{"formula": "SrC2-I", "xc": "PBE+D3", "E_form [eV/atom]": 0.01, "experiment": "formation enthalpy = -0.292 eV/atom (tetragonal, 298 K)"}
{"formula": "BiTeI", "sg": "P3m1, No. 156", "xc": "r²SCAN", "remark": "the highest of several in any direction", "LO phonon frequency at Γ [1/cm]": 153}
{"formula": "lead bismuth sulfide PbBi2S4", "sg": "Pnma, No. 62", "xc": "HSEsol", "average volume per atom [Å³ per atom]": 24.4, "experiment": "volume = 25.19 Å³/atom (diffraction)"}
{"formula": "tetragonal KO2", "xc": "AM05", "net magnetic moment μ [μB/atom]": 0.33}
{"formula": "copper iron sulfide CuFeS2", "sg": "I-42d, No. 122", "xc": "r²SCAN", "longitudinal sound velocity [km/s]": 5.31, "shear-wave speed [km/s]": 2.52, "Debye temperature T_D [K]": 321, "experiment": "longitudinal speed of sound = 4.72 km/s (tetragonal chalcopyrite, ceramic, 300 K, ultrasonic 5 MHz transducer), transverse speed of sound = 2.536 km/s (tetragonal chalcopyrite, ceramic, 300 K, ultrasonic 5 MHz transducer), Debye temperature = 294 K (chalcopyrite)"}
{"formula": "β-FeSi2", "xc": "GGA-PBEsol", "cell parameter a [Å]": 9.783, "lattice parameter b [Å]": 7.708, "unit-cell edge length c [Å]": 7.745, "experiment": "a = 9.877, b = 7.814, c = 7.83 Å (beta, orthorhombic, Cmce setting, powder XRD, on the paper's own axes)"}
{"formula": "triclinic CuWO4", "xc": "DFT-LDA", "remark": "in its own antiferromagnetic order", "net magnetic moment μ [μB/atom]": 0.00}
{"formula": "Tl4CdI6", "sg": "P4/mnc", "xc": "LAK", "average volume per atom [Å³ per atom]": 41.6, "experiment": "volume = 37.19 Å³/atom (293 K, diffraction)"}
{"formula": "KBaB5O9", "sg": "P21/c", "case": "on the r2SCAN structure", "xc": "DD-r²SCANH with spin-orbit coupling", "calculated minimum direct band gap [eV]": 9.10}
{"formula": "PbB4O7", "sg": "Pmn2_1, No. 31", "xc": "r²SCAN+rVV10", "calculated energy gap [eV]": 4.78}
{"formula": "CuSiO3·H2O", "sg": "R-3, No. 148", "xc": "PBE+D3", "average volume per atom [Å³ per atom]": 10.1, "experiment": "volume = 9.92 Å³/atom (diffraction)"}
{"formula": "CuAlTe2", "sg": "I-42d", "xc": "MS2", "average volume per atom [Å³ per atom]": 26.8}